Crystal  Symmetry  System  Theory  Remark  Volume [Å³/atom]  experiment
Hf₂NiCu  Amm2  +0.8% biaxial strain in the (010) plane  WC  -  16.1  -
Mg₃S₂Se  Cm  -  PBEsol  -  23.7  -
In₃AsSb₂  I4̄m2  +0.75% biaxial strain in the (001) plane  PBEsol  -  32.7  -
Al₂BAs₃  P3m1  -  PET-OMAD-S (machine-learned potential)  -  19.8  -
BaHgF₄  R3̄m  -  PET-MAD-S 1.6 (machine-learned potential)  -  17.0  -
Li₂Sr₂Mg₂O₅  P3̄m1  -  PBE+D3(BJ)  -  11.7  -
Pd₈In₂Se  P4/mmm  -  PBE  -  17.0  -
rock-salt SiC  -  -  LDA  -  8.1  SiC (R3m): volume = 10.35 Å³/atom (diffraction)
GeSb₂Te₄  I4̄m2  -  optB88-vdW  -  33.4  -
Cu4GaVO8  I-4m2  -  r2SCAN  doubtful  10.9  -
InAl₅  C2/m  +1.5% uniaxial strain along [001]  SevenNet-l3i5 (machine-learned potential)  -  18.5  -
IrCo  R3̄m  +1.2% uniaxial strain along [11-20]  PET-OMat-S (machine-learned potential)  -  13.0  -
BaCo₂SbAsO₈  R3  -  r2SCAN  -  13.7  -
NaHTeO₄  P2₁/c  -  MACE-MPA-0+D3(BJ) (machine-learned potential)  -  13.8  -
Fe₂B  I4/mcm  -  LDA  -  8.2  volume = 9.24 Å³/atom (diffraction)
Mo₂RuCuAl₈  Pmm2  +1% biaxial strain in the (001) plane  r2SCAN  -  18.0  -